Task: estimate the DFT-HSE06 result for beta-LaSc₃(BO₃)₄ (112̄3) [R32] (terminated by O over half a plane of O, La, half a plane of B, half a plane of O, half a plane of O, BO, half a plane of Sc and O, from the bulk band edges).
Answer: ionization energy 7.53 eV

Q: What does r2SCAN+rVV10 give for gray Se (101̄0) (terminated by Se over Se and Se, from the bulk band edges)?
A: The ionization energy is 5.26 eV.
In the lab, Se (P3121) shows an ionisation energy of 6 eV (photoemission threshold).

Task: estimate the r2SCAN+U result for the (001) surface of Y2MgVO6 [P21/c] (ending in Y2O2 over 2 O, from the bulk band edges).
Answer: ionization energy 3.42 eV

Q: What does DFT-HSE06 give for C₁₄H₁₆N₂O₈Zn (010) [P1̄] (terminated by half a plane of H over O and CH, from the bulk band edges)?
A: The ionization energy is 7.56 eV.

Q: What does DFT-HSE06 give for ThTe₂I₂ (110) [C2/m] (terminated by I over Te, from the bulk band edges)?
A: The ionization energy is 6.30 eV.

Task: estimate the DFT-HSE06 result for K₂Y₄Cu₄Se₉ (100) [C2/m] (terminated by half a plane of Se over K, from the bulk band edges).
Answer: ionization energy 4.71 eV

Q: What does DFT-HSE06 give for the (110) surface of rutile MgF2 [P42/mnm] (ending in F over Mg2F2, from the bulk band edges)?
A: The ionization energy is 11.42 eV.

Q: What does r2SCAN+rVV10 give for InGeTe₃ (101̄3) [P3̄1m] (terminated by Te over Te, half a plane of Ge, Te, In, Te and Te, from the bulk band edges)?
A: The ionization energy is 5.44 eV.

Task: estimate the DFT-r2SCAN result for the (001) surface of InAl3N4 [Cm] (ending in In over N, from the bulk band edges).
Answer: ionization energy 4.68 eV

Task: estimate the r2SCAN+U result for V₂WO₆ (001) [P4₂/mnm] (terminated by VO₂ over WO₂, from the bulk band edges).
Answer: ionization energy 4.14 eV

Q: What does DFT-r2SCAN give for 3R-AgScO₂ (011̄2) (terminated by O over AgSc, from the bulk band edges)?
A: The ionization energy is 5.56 eV.

Q: What does DFT-HSE06 give for In₂AlN₃ (310) [Cmc2₁] (terminated by N over In, from the bulk band edges)?
A: The ionization energy is 6.05 eV.

Q: What does r2SCAN+rVV10 give for K₂MgCl₄ (101) [I4/mmm] (terminated by half a plane of Cl over K, from the bulk band edges)?
A: The ionization energy is 6.90 eV.

Task: estimate the DFT-r2SCAN result for Cu₂ZnSiTe₃S (111̄) [Cm] (terminated by half a plane of Zn over Te, from the bulk band edges).
Answer: ionization energy 4.37 eV

Q: What does r2SCAN+U give for BaAg₂MnV₂O₈ (0001) [P3̄] (terminated by half a plane of Ba over O, from the bulk band edges)?
A: The ionization energy is 4.54 eV.

Q: What does DFT-HSE06 give for the (100) surface of P2S7 [P21/c] (ending in S over S, P, S, S and S, from the bulk band edges)?
A: The ionization energy is 6.92 eV.

Task: estimate the r2SCAN+U result for Sr₂GaWO₆ (011) [P2₁/c] (terminated by half a plane of Ga over SrO₂, from the bulk band edges).
Answer: ionization energy 3.95 eV

Q: What does DFT-HSE06 give for Sr₄Sn₃O₁₀ (001) [I4/mmm] (terminated by O over Sr, from the bulk band edges)?
A: The ionization energy is 5.48 eV.

Q: What does DFT-HSE06 give for CaMoO₄ (010) [C2/m] (terminated by 2 O (out of 6 O) over Ca, half a plane of Mo, 4 O (out of 6 O) and Ca₂Mo₂O₄, from the bulk band edges)?
A: The ionization energy is 7.89 eV.

Task: estimate the r2SCAN+rVV10 result for SnI₂ (100) [C2/m] (terminated by half a plane of Sn over I, from the bulk band edges).
Answer: ionization energy 5.33 eV
When SnI2 (C2/m) is measured, the ionisation energy is 5.64 eV (film, UPS).

Task: estimate the DFT-HSE06 result for the (001) surface of NiSi3P4 [I-42m] (ending in NiSi over 2 P, from the bulk band edges).
Answer: ionization energy 4.62 eV

Q: What does DFT-HSE06 give for the (0001) surface of MoTe2 [P63mc] (ending in Te over Mo, Te and Te, from the bulk band edges)?
A: The ionization energy is 5.23 eV.
In experiments on MoTe2 (P63/mmc), the ionisation energy is 4.9 eV ((0001) face, photoemission).

Task: estimate the DFT-HSE06 result for CaWF₅ (112̄) [C2/c] (terminated by 2 F over F, from the bulk band edges).
Answer: ionization energy 5.40 eV

Task: estimate the DFT-r2SCAN result for elpasolite Cs₂NaBiF₆ (110) (terminated by half a plane of F over Cs₂NaBiF₂, from the bulk band edges).
Answer: ionization energy 6.88 eV